Si2CN4 (Aea2) (+1% biaxial strain in the (001) plane) was studied in GFN1-xTB (tight binding), where its calculated direct gap Eg,dir equals 3.963 eV.
SnVAsO₆ (P312) was studied in MACE-MPA-0 (machine-learned potential) (remark: not the ground state; without LO-TO splitting), where its ω_max(Γ) equals 566 cm⁻¹.
Zn₃InAlSe₅S (R3) was studied in PET-OMat-S (machine-learned potential), where its elastic modulus C44 equals 20.33 GPa, its ω_max(Γ) of the simulation cell equals 344.9 cm⁻¹, its excess enthalpy over a mechanical mixture of R3 Zn₃InAlSe₆ and R3 Zn₃InAlS₆ equals 5.234 meV atom⁻¹, its ν_VRH equals 0.263, its vL (polycrystal) equals 3.857 km/s and its isotropic aggregate VS equals 2.188 km/s.
In the lab, unstrained ZnTe (F-43m) shows a band gap of 2.26 eV. Within SCAN+rVV10, cubic ZnTe (strained +3% in shear between [001] and [110]) is found to have a calculated direct gap Eg,dir of 1.540 eV.